We ran DFT (PBEsol) on GaAl2P3 in I-4m2, tetragonal and found that its ε(0) is 11.2.
When MgO in Fm-3m, cubic is calculated with DFT (PBEsol), the ε(0) is 10.0. Experiment gives MgO (Fm-3m) a static permittivity of 9.6 (298 K, dc).
When ordered NaTa0.5Nb0.5O3 in R3, rhombohedral is calculated with DFT (PBE), the ε(0) is 64.3.
We ran DFT (r2SCAN) on ordered GeS1.5Se0.5 in P1, triclinic and found that its ε(0) is 8.3.
We ran DFT (PBEsol) on ordered LiBr0.5Cl0.5 in P4/mmm, tetragonal and found that its ε(0) is 21.8.
When LiSbTiSnO6 in R3, rhombohedral is calculated with DFT (PBE), the ε(0) is 74.3.
When Ba2BiSbO4Cl2 in Amm2, orthorhombic is calculated with DFT (PBEsol), the ε(0) is 12.5.
When Mg3ZnGe2O8 in P-3m1 is calculated with DFT (PBEsol), the ε(0) is 10.3.
When NaBaSrO6Cl in F-43m, cubic is calculated with DFT (PBEsol) (remark: doubtful), the ε(0) is 13.0.
When bromargyrite (AgBr) is calculated with DFT (PBE), the ε(0) is 16.7. In experiments on it, the static permittivity is 12.5 (295 K).
When ordered Cs0.5Rb0.5Cl in P4/mmm, tetragonal is calculated with DFT (PBEsol), the ε(0) is 6.3.
We ran DFT (PBEsol) on YLuSc2O6 in R3, rhombohedral and found that its ε(0) is 17.5.
When ordered AgBr0.5Cl0.5 in P4/mmm, tetragonal is calculated with DFT (PBE), the ε(0) is 20.4.
When zinc-blende AlAs in F-43m is calculated with DFT (PBE), the ε(0) is 11.6. In the lab, it shows a static permittivity of 10.06 (zincblende).
When chalcopyrite CuGaS2 in I-42d is calculated with DFT (PBE) (remark: doubtful), the ε(0) is 11.5. In the lab, CuGaS2 (I-42d) shows a static permittivity of 7.6.
When Al6AsP5 in P31m is calculated with DFT (PBE), the ε(0) is 10.7.
When alpha-CsCl is calculated with DFT (PBEsol), the ε(0) is 8.3. As measured, it has a static permittivity of 7.2.
When ordered SrHf0.5Ti0.5O3 in I4/m, tetragonal is calculated with DFT (PBEsol), the ε(0) is 57.7. Experiment gives SrHf0.5Ti0.5O3 (alloy) a static permittivity of 62.8 (epitaxial film, grown at 750 °C).
We ran DFT (PBEsol) on RbKS3 in Cmc2_1, orthorhombic and found that its ε(0) is 7.4.
We ran DFT (PBEsol) on BaTeO4 in I41/a and found that its ε(0) is 11.2.
We ran DFT (PBEsol) on ordered Ta0.5Nb0.5PO5 in P4mm, tetragonal and found that its ε(0) is 12.3.
When Li4SiO4 in Cmcm is calculated with DFT (PBE), the ε(0) is 7.2.
We ran DFT (PBEsol) on Ga2Al2SbAs3 in Fmm2 (remark: doubtful) and found that its ε(0) is 15.5.
We ran DFT (PBE) on K4Ag2AsP in Amm2 (remark: doubtful) and found that its ε(0) is 12.7.